Bi3 In1 Se6 in R3m | vdW-DF-cx | cell volume per atom: 27.5 A^3/atom
As32 Be16 Ge8 Re1 Sn7 in P-4 | r²SCAN | cell volume per atom: 20.9 A^3/atom
Mn1 Na1 Nd3 O12 Ti3 in P1 | HSE | cell volume per atom: 11.9 A^3/atom
ordered Zn₂Hf₀.₁₂₅Ti₀.₈₇₅O₄ in C2 | r²SCANh | cell volume per atom: 10.8 A^3/atom
Ge2 Ru1 in C2/m | r²SCAN | cell volume per atom: 15.6 A^3/atom
Cu1 Hg2 In1 Se4 in Cm | r²SCAN+rVV10 | cell volume per atom: 26.4 A^3/atom
Ga1 Zn2 in I4/mmm | r²SCAN+rVV10 | cell volume per atom: 15.7 A^3/atom
Ho2TeS2 in P-3m1 | r²SCAN | cell volume per atom: 26.1 A^3/atom
Mn15 Ni16 Y1 in Fm-3m | r²SCAN | cell volume per atom: 12.9 A^3/atom
wittichenite-type Cu₃SbS₃ | r²SCAN | cell volume per atom: 19.1 A^3/atom; vs observed: Cu3SbS3 (I-43m): volume = 19.51 Å³/atom (diffraction)
Ag1 In1 Se3 Zn1 in Cm | r²SCAN | cell volume per atom: 26.2 A^3/atom
zircon-type samarium orthoarsenate | r²SCAN | cell volume per atom: 13.8 A^3/atom
Cu1 Mg16 P16 Sr7 in Cm | r²SCANh | cell volume per atom: 22.9 A^3/atom
RbOCN in Ima2 | r²SCAN | cell volume per atom: 18.2 A^3/atom
MgHgSe2 in P-4m2 | r²SCAN+rVV10 | cell volume per atom: 27.4 A^3/atom
Ge1 Se2 Sr1 in P2₁/c | r²SCAN | cell volume per atom: 28.5 A^3/atom
Hf1 Nb2 Tc1 in Immm | r²SCAN | cell volume per atom: 17.7 A^3/atom
Sr9Ca17BeO27 in R3m | r²SCAN | cell volume per atom: 14.8 A^3/atom
As1 Ir1 Se1 in P2₁3 | r²SCANh | cell volume per atom: 17.6 A^3/atom
Bi2 Ge1 Te4 in R-3m | r²SCANh | cell volume per atom: 33.1 A^3/atom; vs observed: volume = 29.61 Å³/atom (diffraction)
Ga1 O3 Si1 in I4₁/a | r²SCAN | cell volume per atom: 15.8 A^3/atom
Al9 Er2 Pd3 in Cmcm | r²SCAN | cell volume per atom: 16.7 A^3/atom
Li2HgSnTe4 in I-42m | HSE06+D3 | cell volume per atom: 30.4 A^3/atom
C1 N7 Ti8 in Fm-3m | GGA-PBEsol | cell volume per atom: 9.4 A^3/atom
Bi2 Cd1 Sn1 in I-42d | r²SCAN+rVV10 | cell volume per atom: 37.5 A^3/atom
Se1 Si2 in Cmcm | r²SCANh | cell volume per atom: 23.6 A^3/atom
ilmenite sodium metaniobate, no spin | r²SCAN+rVV10 | cell volume per atom: 12.6 A^3/atom; vs observed: NaNbO3 (R-3): volume = 12.83 Å³/atom (diffraction)
Zr3Zn3O in Fd-3m | r²SCAN | cell volume per atom: 15.7 A^3/atom
As2 Mg1 O6 in P-31m | r²SCAN | cell volume per atom: 10.0 A^3/atom
Os2 Ta3 in Cmm2 | r²SCAN | cell volume per atom: 16.4 A^3/atom
NaCl-type thorium nitride, no spin | r²SCAN | cell volume per atom: 17.3 A^3/atom; vs observed: ThN (Fm-3m): volume = 17.01 Å³/atom (diffraction)
Ge1 Hf2 in I4/mcm | r²SCAN | cell volume per atom: 19.1 A^3/atom